Simulation summary

When β-HfB2O5 is calculated with rVV10, the elastic constant C33 is 423 GPa, the elastic constant C44 is 144 GPa and the elastic constant C66 is 125 GPa. We ran LAK on KTaO3 (Pm-3m) and found that its elastic constant C33 is 456 GPa, its elastic constant C44 is 109 GPa and its elastic constant C66 is 109 GPa. In the lab, KTaO3 (Pm-3m) shows a C44 of 99 GPa (cubic perovskite, single crystal, Brillouin scattering). We ran r2SCAN+rVV10 on L12-ordered CoPt3 and found that its elastic constant C33 is 355 GPa, its elastic constant C44 is 125 GPa and its elastic constant C66 is 125 GPa. In the lab, CoPt3 (Pm-3m) shows a C44 of 102 GPa (L12 ordered (Cu3Au type), single crystal, 300 K, inelastic neutron scattering). We ran BLYP on GdPdBi (F-43m) and found that its elastic constant C33 is 98.9 GPa, its elastic constant C44 is 29.5 GPa and its elastic constant C66 is 29.5 GPa. We ran MS2 on SmScO3 (Pnma) and found that its elastic constant C33 is 298 GPa, its elastic constant C44 is 87.0 GPa and its elastic constant C66 is 104 GPa. We ran r2SCANh on LiF (Fm-3m) and found that its elastic constant C33 is 142 GPa, its elastic constant C44 is 68.7 GPa and its elastic constant C66 is 68.7 GPa. In experiments on it, the C44 is 62.81 GPa (rock salt, single crystal). We ran r2SCAN0 on chalcopyrite AgGaS2 and found that its elastic constant C33 is 81.8 GPa, its elastic constant C44 is 27.0 GPa and its elastic constant C66 is 33.3 GPa. When it is measured, the C33 is 75.1 GPa (chalcopyrite), the C44 is 24.1 GPa (chalcopyrite, Brillouin scattering) and the C66 is 30.8 GPa (chalcopyrite, Brillouin scattering). We ran HSEsol on sillenite-type Bi12SiO20 and found that its elastic constant C33 is 139 GPa, its elastic constant C44 is 24.7 GPa and its elastic constant C66 is 24.7 GPa. Measurements on Bi12SiO20 (I23) find a C44 of 24.7 GPa (cubic, single crystal, 298 K). We ran optB86b-vdW on eulytine-type Bi4Ge3O12 and found that its elastic constant C33 is 120 GPa, its elastic constant C44 is 41.0 GPa and its elastic constant C66 is 41.0 GPa. In experiments on it, the C44 is 43.6 GPa (single crystal, 298 K). When PrRu4P12 (Im-3) is calculated with PBE+D3, the elastic constant C33 is 316 GPa, the elastic constant C44 is 107 GPa and the elastic constant C66 is 107 GPa. We ran LAK on dhcp La (P63/mmc) and found that its elastic constant C33 is 48.1 GPa, its elastic constant C44 is 11.6 GPa and its elastic constant C66 is 13.1 GPa. When paraelectric SbSI (Pnma) is calculated with r2SCAN+rVV10, the elastic constant C33 is 33.7 GPa, the elastic constant C44 is 22.3 GPa and the elastic constant C66 is 9.2 GPa. We ran r2SCAN+rVV10 on rutile-type MnF2 and found that its elastic constant C33 is 173 GPa, its elastic constant C44 is 28.1 GPa and its elastic constant C66 is 74.7 GPa. Measurements on it find a C33 of 169.1 GPa (single crystal, 200 K, ultrasonic velocity), a C44 of 30 GPa (rutile, single crystal, ultrasonic light diffraction) and a C66 of 69.7 GPa (295 K, average of earlier room-temperature measurements). We ran r2SCAN+D4 on Ni (Fm-3m) and found that its elastic constant C33 is 319 GPa, its elastic constant C44 is 152 GPa and its elastic constant C66 is 152 GPa. In experiments on it, the C44 is 118.5 GPa (single crystal, 298 K, demagnetised). We ran SCAN on reedmergnerite (NaSi3BO8) and found that its elastic constant C33 is 118 GPa, its elastic constant C44 is 61.5 GPa and its elastic constant C66 is 40.4 GPa. We ran HSE06+D3 on γ'-MoC (P63/mmc) and found that its elastic constant C33 is 544 GPa, its elastic constant C44 is 168 GPa and its elastic constant C66 is 212 GPa. When C15 NbCr2 (Fd-3m) is calculated with rVV10, the elastic constant C33 is 306 GPa, the elastic constant C44 is 73.2 GPa and the elastic constant C66 is 73.2 GPa. When Sr2Co2O5 (Ima2) is calculated with LAK, the elastic constant C33 is 186 GPa, the elastic constant C44 is 49.5 GPa and the elastic constant C66 is 58.8 GPa. We ran r2SCAN+rVV10 on crednerite (CuMnO2) and found that its elastic constant C33 is 413 GPa, its elastic constant C44 is 28.7 GPa and its elastic constant C66 is 44.3 GPa. When matlockite-type BaClF (P4/nmm) is calculated with HSE06+D3, the elastic constant C33 is 70.6 GPa, the elastic constant C44 is 21.4 GPa and the elastic constant C66 is 26.3 GPa. As measured, it has a C33 of 65.6 GPa (sound velocities), a C44 of 20.4 GPa (sound velocities) and a C66 of 23.8 GPa (sound velocities). We ran optB88-vdW on forsterite (Mg2SiO4) (Pnma) and found that its elastic constant C33 is 316 GPa, its elastic constant C44 is 78.2 GPa and its elastic constant C66 is 65.0 GPa. We ran DFT-PBE on fluorite CdF2 and found that its elastic constant C33 is 164 GPa, its elastic constant C44 is 16.0 GPa and its elastic constant C66 is 16.0 GPa. Measurements on it find a C44 of 22 GPa (fluorite, single crystal, 295 K). We ran PBE+D3 on GdVO4 (I41/amd) and found that its elastic constant C33 is 291 GPa, its elastic constant C44 is 42.4 GPa and its elastic constant C66 is 13.4 GPa. We ran BLYP on Mn2SiO4 (Pnma) and found that its elastic constant C33 is 218 GPa, its elastic constant C44 is 33.8 GPa and its elastic constant C66 is 3.6 GPa.